Calculated properties

Crystal, Space group, System, measured, Method, V/N [A^3/atom]
Fe2CoCu intermetallic, No. 47, -, -, EAM (force field), 11.7
CsCl-type NiAl, -, +0.75% equibiaxial strain in (111), unstrained NiAl (Pm-3m): volume 11.96 Å³/atom (diffraction), DFT (LDA), 11.4